First-principles data

Within GGA-PBEsol, Ni5Pt6Co (space group P4/mmm, No. 123) is found to have a cell length a of 3.787 Å and a unit cell dimension c of 10.77 Å. Within r2SCAN meta-GGA, the Ru_Fe defect (site 1 of 3) in Ga3Fe5 (space group Cmmm, No. 65) (10% Ru) is found to have a cell length a of 7.457 Å, a lattice constant b of 7.589 Å, a unit cell dimension c of 3.632 Å, an average bond length at the dopant site (12 nearest neighbors) of 2.633 Å and a relative change in mean atomic volume of 1.310 %. ZrScSr2O6 (space group C2/m, No. 12) was studied in r2SCAN meta-GGA, where its cell length a equals 10.04 Å, its lattice constant b equals 5.795 Å and its unit cell dimension c equals 5.830 Å. K2Mg3SiP4 (space group C2) was studied in r2SCAN meta-GGA, where its cell length a equals 5.907 Å, its lattice constant b equals 13.88 Å and its unit cell dimension c equals 5.919 Å. In substituting for Mo in WMoO4 (space group C2/m) (1 in 6) was studied in r2SCAN meta-GGA, where its cell length a equals 14.79 Å, its lattice constant b equals 2.888 Å, its unit cell dimension c equals 10.84 Å, its average bond length at the dopant site (6 nearest neighbors) equals 2.150 Å and its relative change in mean atomic volume equals 5.235 %. Within r2SCAN meta-GGA, the Sn_Ta defect (7-fold site) in Ta3B4 (space group Immm, No. 71) (1 in 15) is found to have a cell length a of 3.114 Å, a lattice constant b of 3.319 Å, a unit cell dimension c of 14.09 Å, an average bond length at the dopant site (7 nearest neighbors) of 2.517 Å and a relative change in mean atomic volume of 0.979 %. Within r2SCAN meta-GGA, S substituting for P in CaRhP (space group P213) (1 in 8) is found to have a cell length a of 6.162 Å, an average bond length at the dopant site (3 nearest neighbors) of 2.275 Å and a relative change in mean atomic volume of -0.276 %. Within r2SCAN meta-GGA, La2MgP2 (space group P4/mbm, No. 127) is found to have a cell length a of 7.779 Å, a unit cell dimension c of 4.038 Å, a calculated density of 4.948 g/cm^3, an average nearest-neighbor distance ⟨dNN⟩ of 2.899 Å and a closest atom–atom distance of 2.894 Å. Within GGA-PBEsol, Pb2Sn3HgS6 (space group P1) is found to have a cell length a of 4.113 Å, a lattice constant b of 8.315 Å and a unit cell dimension c of 9.073 Å. ScZnSn (space group Pnma) was studied in r2SCAN meta-GGA, where its cell length a equals 6.796 Å, its lattice constant b equals 4.298 Å and its unit cell dimension c equals 8.278 Å. Ge5Si4C (space group Imm2, No. 44) was studied in r2SCAN meta-GGA, where its cell length a equals 3.760 Å, its lattice constant b equals 3.802 Å and its unit cell dimension c equals 26.85 Å. 1T-TiTe2 was studied in r2SCAN+rVV10, where its cell length a equals 3.785 Å and its unit cell dimension c equals 6.591 Å. Measurements on it find a = 3.782, c = 6.552 Å (hexagonal). Within r2SCAN meta-GGA, Ag2Ca4Sr (space group P2_1/m, No. 11) is found to have a cell length a of 8.418 Å, a lattice constant b of 6.901 Å and a unit cell dimension c of 8.970 Å. VNb3Ta4 (space group P4/mmm, No. 123) was studied in r2SCAN meta-GGA, where its cell length a equals 3.268 Å and its unit cell dimension c equals 13.09 Å. Within r2SCAN meta-GGA, Ti2HfN3 (space group P-1, No. 2) is found to have a cell length a of 3.077 Å, a lattice constant b of 5.340 Å and a unit cell dimension c of 8.106 Å. W substituting for Sb in Y8Sb3Te4S (space group R-3m) (1 in 6) was studied in r2SCAN meta-GGA, where its cell length a equals 8.605 Å, its unit cell dimension c equals 21.45 Å, its average bond length at the dopant site (6 nearest neighbors) equals 2.765 Å and its relative change in mean atomic volume equals 0.271 %. Within r2SCAN meta-GGA, La2CuO4 (space group Cmce) is found to have a cell length a of 5.313 Å, a lattice constant b of 13.17 Å and a unit cell dimension c of 5.449 Å. When it is measured, a = 5.356 Å (X-ray powder diffraction, on the paper's own axes). Within HSE06 hybrid DFT, PdCs2H4 (space group P4_2/mnm, No. 136) is found to have a cell length a of 6.211 Å and a unit cell dimension c of 9.034 Å. CuHf2Ge (space group P2_1/m, No. 11) was studied in GGA-PBEsol, where its cell length a equals 5.308 Å, its lattice constant b equals 3.738 Å, its unit cell dimension c equals 7.434 Å, its calculated density equals 11.84 g/cm^3, its average nearest-neighbor distance ⟨dNN⟩ equals 2.557 Å and its conventional unit-cell parameter β equals 110.3 degrees. LaSeCl (space group Pnma) was studied in r2SCAN meta-GGA, where its cell length a equals 7.647 Å, its lattice constant b equals 4.370 Å and its unit cell dimension c equals 9.145 Å. Measurements on it find a = 7.606, b = 4.335, c = 9.101 Å (on the paper's own axes). SnPd2Se3 (space group P-3m1, No. 164) was studied in r2SCAN meta-GGA, where its cell length a equals 7.587 Å, its unit cell dimension c equals 5.112 Å, its calculated density equals 7.409 g/cm^3, its average nearest-neighbor distance ⟨dNN⟩ equals 2.569 Å and its closest atom–atom distance equals 2.500 Å. Within r2SCAN meta-GGA, the Rh_W defect in alpha-WO3 (space group P4/ncc, No. 130) (12.5% Rh) is found to have a cell length a of 5.204 Å, a unit cell dimension c of 7.916 Å, an average bond length at the dopant site (5 nearest neighbors) of 1.880 Å and a relative change in mean atomic volume of -1.030 %. The Cr_Hf defect in HfSe3 (space group P2_1/m, No. 11) (1 in 8) was studied in r2SCAN+rVV10, where its cell length a equals 5.446 Å, its lattice constant b equals 3.693 Å, its unit cell dimension c equals 9.438 Å, its average bond length at the dopant site (8 nearest neighbors) equals 2.694 Å and its relative change in mean atomic volume equals -0.479 %. Within r2SCAN+rVV10, the P_Se defect in WSeTe (space group Pmmn, No. 59) (1 in 8) is found to have a cell length a of 3.423 Å, a lattice constant b of 13.71 Å, a unit cell dimension c of 5.919 Å, an average bond length at the dopant site (3 nearest neighbors) of 2.418 Å and a relative change in mean atomic volume of -0.918 %.